Computed values

Measurements on MoSe2 (R3m) find an optical gap of 1.54 eV (nanostructure, 1 layer, photoluminescence).
Q: What does r2SCAN+D3(BJ) give for the point defect S_{Se} (site 2 of 2) in 3R-molybdenum diselenide (1 in 24)?
A: The theoretical width of the largest electronic gap close to EF is 0.981 eV and the theoretical E_LUMO − E_HOMO is 0.981 eV.